DFT results

r2SCAN run on SnSi4CGe4 (R3m), under 2 GPa finished: calculated band gap = 0.00 eV
HSE06@PBE run on CaC2-type barium dicarbide finished: calculated band gap = 2.82 eV
LDA run on CdPTe3 (C2/m), -1.5% [100] uniaxial strain finished: calculated band gap = 0.15 eV
GW (G₀W₀@PBE) run on GeSiO4 (I-4) finished: calculated band gap = 7.89 eV
HSE03 run on BaCuTeF (P4/nmm) finished: calculated band gap = 1.62 eV [experimental value: band gap = 2.3 eV]
PBE run on MgZr2O5 (Cmcm), -0.75% biaxial strain in the (001) plane finished: calculated band gap = 4.46 eV
PBEsol run on Al2Ga2PAs3 (R3m) finished: calculated band gap = 1.11 eV
vdW-DF-cx run on MgZn4S3Se2 (R3m), -2.4% biaxial strain parallel to (0001) finished: calculated band gap = 1.72 eV